DFT results

wurtzite BeO (P6₃mc), +2% uniaxial strain along [1-100] by r²SCAN+D3(BJ) → volume 6.9 Å³/atom; vs lab value: unstrained BeO (P63mc): volume 6.90 Å³/atom (diffraction)
RuWO₅ (I4mm) by DFT (r2SCAN) (remark: doubtful) → volume 16.9 Å³/atom
Co₄Pt₅ (I4/mmm) by MACE-MPA-0 (machine-learned potential) → volume 13.8 Å³/atom
InGa₂AsSb₂ (P3m1) by HISS → volume 28.3 Å³/atom
Ba2MgB2O6 (R-3m) by DFT (r2SCAN) → volume 12.4 Å³/atom; vs lab value: volume 12.38 Å³/atom (diffraction)
Ti₄Mo (C2/m) by SOGGA → volume 16.0 Å³/atom
ZrCu₅Sb (P4/mmm) by DFT (PBEsol) → volume 15.8 Å³/atom
Nb₂Cu (I4/mcm) by HSE12 → volume 15.9 Å³/atom
MnPd2Ga (Fm-3m) by HSEsol → volume 14.4 Å³/atom
KSbO₂ (C2/c) by AM05 → volume 19.1 Å³/atom
CaTe (P6₃/mmc), +1.5% uniaxial strain along [1-100] by DFT (r2SCAN) → volume 33.2 Å³/atom; vs lab value: unstrained CaTe (Fm-3m): volume 31.93 Å³/atom (diffraction)
La₂YO₃ (P-3m1), +2.4% biaxial strain in the (0001) plane by rSCAN → volume 16.2 Å³/atom
YSI (R-3m) by r²SCAN+rVV10 → volume 31.3 Å³/atom
BiPO₄ (Cmcm) by PBEsol+D3 → volume 13.1 Å³/atom; vs lab value: BiPO4 (P21/m): volume 13.44 Å³/atom (diffraction)
Ti₂TaNbN₄ (I4/mmm) by MACE-MPA-0 (machine-learned potential) → volume 10.2 Å³/atom
Cs4Li4PoTe3 (I4mm) by vdW-DF-C09 → volume 34.5 Å³/atom
BiGaSO₆ (P312) by r²SCAN+D3(BJ) → volume 11.2 Å³/atom
NbCu (P4/mmm) by PET-MAD-S 1.6 (machine-learned potential) → volume 14.7 Å³/atom
Y₃LuO₈ (Cm) by DFT (r2SCAN) → volume 12.7 Å³/atom
Y₂PdZnO₆ (R-3) by DFT (PBEsol) → volume 11.5 Å³/atom
LiZn₂GaS₄ (I-42m), at 5 GPa by r²SCAN0 → volume 18.3 Å³/atom
InGa₂Ge (P4/mmm) by DFT (r2SCAN) → volume 20.3 Å³/atom
FeCoPd2P2 (P-4m2) by DFT (PBEsol) → volume 12.2 Å³/atom
Al₂S₂Se (I4₁md) by DFT (r2SCAN) → volume 24.6 Å³/atom
ordered V₃Mo₁.₅W₀.₅ (Amm2) by DFT (PBEsol) → volume 13.8 Å³/atom
CdI2-type SiS2 (P-3m1) by rev-vdW-DF2 → volume 18.2 Å³/atom; vs lab value: SiS2 (I-42d): volume 21.34 Å³/atom (diffraction)
Ga₅NP₄ (R3m) by PET-OMAD-S+D3(BJ) (machine-learned potential) → volume 17.8 Å³/atom
Sr₂CaAl (P4/mmm) by DFT (PBEsol) → volume 37.5 Å³/atom
KRb₃Sr₄As₄ (I4mm) by PET-OMat-S (machine-learned potential) → volume 40.2 Å³/atom
NaIrS₂ (R-3m) by DFT (LDA) → volume 17.0 Å³/atom
PtPdAl₂ (Fm-3m) by DFT (LDA) → volume 13.9 Å³/atom
ordered InP₀.₅As₀.₅ (P-4m2) by DFT (PBEsol) → volume 26.8 Å³/atom